DFT results

formula & symmetry & functional & remark & result & measured \\
\hline
BaPb$_{2}$BrF$_{5}$ & P4/nmm, tetragonal & hybrid DFT (HSE06) & - & theoretical min. direct gap 4.49 eV; theoretical band gap with SOC 4.00 eV; theoretical minimum vertical band gap in the presence of SOC 4.15 eV & - \\
RaGa2Br6 & R3 & r2SCAN+rVV10 & - & theoretical min. direct gap 3.59 eV; theoretical band gap with SOC 3.56 eV & - \\
RbBe$_{2}$MnCl$_{8}$ & P-1, triclinic & r2SCAN+U+rVV10 & - & theoretical min. direct gap 0.40 eV & - \\
LiAuGa$_{2}$Se$_{4}$ & I-4, tetragonal & hybrid DFT (HSE06) & - & theoretical min. direct gap 1.73 eV; theoretical band gap with SOC 1.64 eV; theoretical minimum vertical band gap in the presence of SOC 1.64 eV & - \\
Ba$_{3}$MnNpS$_{6}$ & R-3c, rhombohedral & hybrid DFT (HSE06) & - & theoretical min. direct gap 1.67 eV & - \\
chloroaniline & P2$_{1}$/c, monoclinic & hybrid DFT (HSE06) & - & theoretical min. direct gap 5.20 eV; theoretical band gap with SOC 5.17 eV & - \\
Ca2SnO4 & P42/ncm & DFT (r2SCAN) & - & theoretical min. direct gap 3.90 eV; theoretical band gap with SOC 3.80 eV & Ca2SnO4 (Pbam): band gap = 5.05 eV \\
K2NaNpBr8 & P2/m & r2SCAN+rVV10 & - & theoretical min. direct gap 1.04 eV; theoretical band gap with SOC 0.86 eV & - \\
C$_{7}$H$_{3}$NO$_{5}$W & P2$_{1}$/c, monoclinic & r2SCAN+rVV10 & - & theoretical min. direct gap 2.83 eV; theoretical band gap with SOC 2.78 eV & - \\
C$_{22}$H$_{32}$N$_{2}$O$_{5}$ & P1, triclinic & hybrid DFT (HSE06) & - & theoretical min. direct gap 5.53 eV; theoretical band gap with SOC 5.29 eV & - \\
Bi2Sn3Te2S4 & R-3m & hybrid DFT (HSE06) & - & theoretical min. direct gap 0.26 eV; theoretical band gap with SOC 0.08 eV; theoretical minimum vertical band gap in the presence of SOC 0.10 eV & - \\
SrCa$_{3}$Sn$_{4}$O$_{12}$ & Pm, monoclinic & hybrid DFT (HSE06) & - & theoretical min. direct gap 4.09 eV; theoretical band gap with SOC 3.98 eV; theoretical minimum vertical band gap in the presence of SOC 4.10 eV & - \\
BaCa$_{2}$CoF$_{8}$ & P2/m, monoclinic & hybrid DFT (HSE06) & - & theoretical min. direct gap 5.61 eV & - \\
C12H16GaNO5W & P-1 & r2SCAN+rVV10 & - & theoretical min. direct gap 3.22 eV; theoretical band gap with SOC 3.15 eV & - \\
Fe$_{3}$CrSb$_{2}$(PO$_{4}$)$_{6}$ & R3, rhombohedral & hybrid DFT (HSE06) & - & theoretical min. direct gap 3.56 eV; theoretical band gap with SOC 3.52 eV & - \\
Ta$_{2}$WO$_{6}$ & P4$_{2}$/mnm, tetragonal & r2SCAN+U & - & theoretical min. direct gap 0.97 eV; theoretical band gap with SOC 0.85 eV & - \\
LiVO$_{2}$(TeO$_{3}$) & P2$_{1}$2$_{1}$2$_{1}$, orthorhombic & DFT (r2SCAN) & - & theoretical min. direct gap 3.06 eV; theoretical band gap with SOC 2.97 eV & - \\
C18H24FeN14O6 & R-3 & hybrid DFT (HSE06) & - & theoretical min. direct gap 3.16 eV; theoretical band gap with SOC 3.10 eV & - \\
LiTlPtO4 & Imma & hybrid DFT (HSE06) & - & theoretical min. direct gap 2.52 eV; theoretical band gap with SOC 2.51 eV; theoretical minimum vertical band gap in the presence of SOC 2.51 eV & - \\
Ag$_{2}$Al$_{2}$Se$_{3}$S & C2, monoclinic & hybrid DFT (HSE06) & - & theoretical min. direct gap 2.50 eV; theoretical band gap with SOC 2.48 eV & - \\
RbErO$_{2}$ & R-3m, rhombohedral & hybrid DFT (HSE06) & 4f levels left out & theoretical min. direct gap 5.35 eV & - \\
Rb$_{2}$K$_{3}$NaCl$_{6}$ & C2/m, monoclinic & hybrid DFT (HSE06) & - & theoretical min. direct gap 6.38 eV; theoretical band gap with SOC 6.34 eV & - \\
MnAsO$_{2}$At & P2$_{1}$/m, monoclinic & hybrid DFT (HSE06) & - & theoretical min. direct gap 2.88 eV; theoretical band gap with SOC 2.04 eV & - \\
LiTl$_{2}$SbSe$_{4}$ & I-4, tetragonal & hybrid DFT (HSE06) & - & theoretical min. direct gap 1.97 eV; theoretical band gap with SOC 1.77 eV; theoretical minimum vertical band gap in the presence of SOC 1.87 eV & - \\
rubidium guanidinate & Pnma, orthorhombic & hybrid DFT (HSE06) & - & theoretical min. direct gap 5.41 eV; theoretical band gap with SOC 5.41 eV & - \\
NaBaFeAmO6 & F-43m & hybrid DFT (HSE06) & - & theoretical min. direct gap 1.79 eV & - \\
C44H32 & P-1 & hybrid DFT (HSE06) & - & theoretical min. direct gap 1.50 eV; theoretical band gap with SOC 1.48 eV & - \\
ZnInGaTe$_{3}$S & P1, triclinic & r2SCAN+rVV10 & - & theoretical min. direct gap 1.52 eV; theoretical band gap with SOC 1.30 eV & - \\
Pd3P2S8 & P-3m1 & hybrid DFT (HSE06) & - & theoretical min. direct gap 2.79 eV; theoretical band gap with SOC 2.52 eV & band gap = 2.0 eV (trigonal layered kagome, single crystal, optical transmittance) \\
UBr4F & I4/m & hybrid DFT (HSE06) & - & theoretical min. direct gap 2.78 eV & - \\
RbIn$_{2}$NpI$_{6}$ & R3, rhombohedral & hybrid DFT (HSE06) & - & theoretical min. direct gap 2.90 eV & - \\
V$_{2}$O$_{2}$(CN$_{2}$) & P-3m1, trigonal & hybrid DFT (HSE06) & - & theoretical min. direct gap 3.19 eV & - \\